DFT results

- Nb7IrGa24 (space group P4/mmm): r²SCAN volume 15.6 Å³/atom
- monoclinic Bi<sub>16</sub>Ni<sub>7</sub>TiO<sub>48</sub> (space group C2/m): r2SCAN+U volume 12.7 Å³/atom
- LaVO3 (space group Pnma): r²SCAN volume 12.0 Å³/atom; vs lab value: volume = 12.11 Å³/atom (diffraction)
- orthorhombic CaVO3 (space group Pnma): r²SCAN volume 10.7 Å³/atom
- triclinic GeTe<sub>7</sub>Se<sub>8</sub>O<sub>32</sub> (space group P1): r2SCANh volume 15.6 Å³/atom
- triclinic Sr<sub>7</sub>NiRh<sub>8</sub>Te<sub>8</sub>O<sub>48</sub> (space group P1): r²SCAN volume 14.0 Å³/atom
- tetragonal ordered CoGa<sub>0.5</sub>Al<sub>0.5</sub> (space group P4/mmm): r²SCAN volume 11.5 Å³/atom
- orthorhombic Mg<sub>2</sub>Pd<sub>5</sub>Bi (space group Pbam): r²SCAN volume 16.5 Å³/atom